First-principles data

Fe3Pt3Ti2 (Pmmm) | DFT-PBEsol (remark: doubtful) | N(E) within ~0.4 eV of EF 0.837 states/eV per atom | degree of spin polarisation around EF -57.94 % | largest on-site spin moment 2.452 μ_B
PtNiGe (P4/nmm) | PET-OMat-S (machine-learned potential) | volume 13.9 Å3/atom
Co2CuMo4Ni (Pmm2), superlattice, 2/2 stacking | DFT-r2SCAN | volume 12.9 Å3/atom
ClH2I3Y2 (P3m1) | DFT (LDA) | formation enthalpy -1.68 eV/atom
Au2In3 (P-3m1) | EV93 | N(E) within ~0.4 eV of EF 0.358 states/eV per atom
SrEuCa2Mg2P2As2 (Cm), 1 + 1 superlattice | MACE-MPA-0 (machine-learned potential) | Debye temperature (elastic) 311.9 K
Nb2CoIrSi2 (P-4m2), 2 + 2 superlattice | MS2 (remark: doubtful: it includes the strain energy of another functional's geometry) | formation enthalpy -0.57 eV/atom
Ti2AgAu (P2/m), 4 + 4 superlattice | DFT-HSE06 | N(E) within ~0.4 eV of EF 0.516 states/eV per atom | degree of spin polarisation around EF -0.18 % | largest on-site spin moment 1.331 μ_B
FePt2W (P4/mmm) | EAM (force field) | stiffness matrix element C44 69.60 GPa | Poisson's ratio (Hill) 0.383 | longitudinal sound velocity vl (polycrystalline) 3.847 km/s | polycrystalline shear wave velocity 1.676 km/s | Debye temperature (elastic) 230.2 K
VRh (P4/mmm) | DFT-PBEsol | formation enthalpy -0.38 eV/atom
GeHfN2O (I4mm) | DFT-HSE06 | volume 15.1 Å3/atom
AlGa2Ni2 (P-3m1) | HSE12s | calculated band gap 0.00 eV
ordered Hf0.5Zr0.5Te0.5Se0.5 (Pm), superlattice, 2/2 stacking | DFT-r2SCAN | N(E) within ~0.4 eV of EF 0.361 states/eV per atom
rock-salt ZrC (Fm-3m) | rMS-RPBEl | volume 13.1 Å3/atom [experiment: volume 12.98 Å³/atom (298 K, diffraction)]
Al2Ni (Fm-3m) | DFT-PBEsol | formation enthalpy -0.44 eV/atom
ordered GaTe0.25Se0.25S0.5 (P3m1), superlattice, 1/1 stacking | r²SCAN+D3(BJ) | volume 24.4 Å3/atom
MoWPt4 (Pmmm), 1 + 1 superlattice | DFT-PBEsol | volume 14.9 Å3/atom
BrClCrFIn (Pmmm), superlattice, 1/1 stacking | vdW-DF2 | magnetization M 0.80 Bohr magnetons per atom
Ba2BrCINP (Cm), superlattice, 1/1 stacking | TASK | electron band mass 1.81 m_0
BiCd2In2SbSe2 (Pm), superlattice, 2/2 stacking | DFT-r2SCAN | volume 33.0 Å3/atom
CrTi10V (P-62m), superlattice, 1/1 stacking | DFT-PBEsol | calculated band gap 0.00 eV
ordered Zr0.5Ti0.5O2 (Pmma), superlattice, 2/2 stacking | DFT-r2SCAN | calculated band gap 2.21 eV [experiment: Zr0.5Ti0.5O2 (alloy, Pbcn): band gap 3.65 eV (diffuse reflectance at room temperature)]
Al2CuRu2 (P4/m), superlattice, 1/1 stacking | DFT-r2SCAN | N(E) within ~0.4 eV of EF 0.599 states/eV per atom
HfRuGe (Pnma) | vdW-DF3-opt2 | N(E) within ~0.4 eV of EF 0.449 states/eV per atom
BiLi2SbSr2Te6 (P-1), superlattice, 2/2 stacking | DFT-HSE06 | volume 32.4 Å3/atom
CrB4 (Pnnm) | DFT (LDA) (remark: doubtful: it includes the strain energy of another functional's geometry) | formation enthalpy -0.34 eV/atom
bismuth tantalate (BiTaO4) (P2/c) | DD-r²SCANH | calculated band gap 4.23 eV [experiment: BiTaO4 (P-1): band gap 3.06 eV (powder, UV-vis diffuse reflectance)]
ordered BaCuAs0.5Sb0.5 (Pmma) | DFT-r2SCAN | formation enthalpy -0.86 eV/atom
Fe3Mn (P4/mmm) | BLYP | N(E) within ~0.4 eV of EF 1.101 states/eV per atom | degree of spin polarisation around EF 38.02 % | largest on-site spin moment 2.248 μ_B
ordered PtSn0.5Ge0.5O (Pc), superlattice, 1/1 stacking | DFT-r2SCAN | volume 15.2 Å3/atom
Fe2Pt2NiAuCu2 (P-4m2), 2 + 2 superlattice | r²SCAN+rVV10 | magnetization M 0.99 Bohr magnetons per atom
fluorite-type In2Pt | DFT-HSE06 | volume 21.9 Å3/atom [experiment: volume 21.48 Å³/atom (diffraction)]